Benchmark for YCuTe2 (P-3m1)

Band gap
- calculated, B3PW91: 1.30 eV
- calculated, WC: 0.00 eV
- calculated, DFT (LDA): 0.16 eV
- calculated, TASK: 0.78 eV
- calculated, B1WC: 0.98 eV
- calculated, SCAN: 0.35 eV
- calculated, DFT-PBEsol: 0.00 eV
- calculated, DFT-HSE06: 0.71 eV
- calculated, AM05+U: 0.19 eV
- calculated, DFT-r2SCAN: 0.45 eV
- experiment: 0.6 eV (low-temperature trigonal, ceramic)